* L12 Fe₃Ge: BEEF-vdW DOS near EF (about ±0.4 eV) 0.856 states/eV per atom, spin polarization near EF -39.08 %, maximum site-projected spin moment 2.285 Bohr magnetons [lab value: ordered moment 2.2 μB (for Fe, magnetization and Mossbauer spectroscopy)]